DFT results

- hcp Zn, at 20 gigapascals: PBEsol atomic volume 12 Å^3/atom [measured: Zn (P63/mmc) at ambient pressure: volume = 15.21 Å³/atom (diffraction)]
- ZnSiN₂ (P3m1): PET-OMAD-S+D3(BJ) (machine-learned potential) (remark: without LO-TO splitting) highest optical phonon frequency at Γ 1017 cm⁻¹
- MgZnO2 (R3m), -0.75% biaxial strain in the (0001) plane: PET-MAD-S 1.6 (machine-learned potential) strain energy per atom 1.001 meV/atom, average in-plane stress (tensile positive) -1.918 GPa
- HgBeS₂ (R3m), [0001] axis strained by +3.6%, remaining dimensions unchanged: PBEsol average nearest-neighbor distance ⟨dNN⟩ 2.228 Å, minimum first-shell coordination distance d_min of Be 2.080 Å, maximum first-shell Be–neighbour separation r_max 2.254 Å